First-principles data

[r2SCAN] Ag3VO4 in I-42m: cell volume per atom = 15.2 A^3/atom [lab value: Ag3VO4 (C2/c): volume = 14.58 Å³/atom (100 K, diffraction)]